When monoclinic NiSe6SnY2 [P21/m] is calculated with r2SCAN+rVV10, the computed VBM–CBM gap is 0.6 eV.

When triclinic C2Cr3LiO12Y2 [P-1] is calculated with HSE06, the computed VBM–CBM gap is 4.7 eV.

We ran r2SCAN+rVV10 on monoclinic S2Sc2Se [C2/c] and found that its computed VBM–CBM gap is 1.6 eV.

When orthorhombic Swarts reagent [Ama2] is calculated with HSE06, the computed VBM–CBM gap is 5.8 eV. In the lab, it shows an optical gap of 4.3 eV (UV-vis-NIR absorption edge).

When Ba2NiAs2 [Cmcm] is calculated with HSE06, the computed VBM–CBM gap is 0.0 eV.

When monoclinic Ag2BeF6 [P2/c] is calculated with r2SCAN, the computed VBM–CBM gap is 1.2 eV.

When monoclinic Mg5P2Si [C2/c] is calculated with r2SCAN+rVV10, the computed VBM–CBM gap is 1.1 eV.

We ran r2SCAN on orthorhombic BaLaNbO5 [Pna21] and found that its computed VBM–CBM gap is 3.9 eV.

We ran r2SCAN on triclinic K11O16P4Rb3Se3 [P1] and found that its computed VBM–CBM gap is 1.2 eV.

When rhombohedral Fe4Ge3 [R-3m] is calculated with r2SCAN, the computed VBM–CBM gap is 0.0 eV.

We ran HSE06 on BiInO3 [C2/c] and found that its computed VBM–CBM gap is 4.2 eV.

When trigonal H4O9Si2V3 [P31m] is calculated with r2SCAN+U, the computed VBM–CBM gap is 0.9 eV.

We ran r2SCAN on MoRh2Cu [I-4m2] and found that its computed VBM–CBM gap is 0.0 eV.

We ran r2SCAN+rVV10 on rhombohedral Cs2HNa [R-3m] and found that its computed VBM–CBM gap is 0.0 eV.

We ran r2SCAN+rVV10 on rhombohedral silicon(IV) oxide [R-3] and found that its computed VBM–CBM gap is 6.4 eV. When SiO2 (phase not stated) is measured, the band gap is 9.0 eV (300 K).

When triclinic Al6O16TaV3 [P-1] is calculated with HSE06, the computed VBM–CBM gap is 3.0 eV.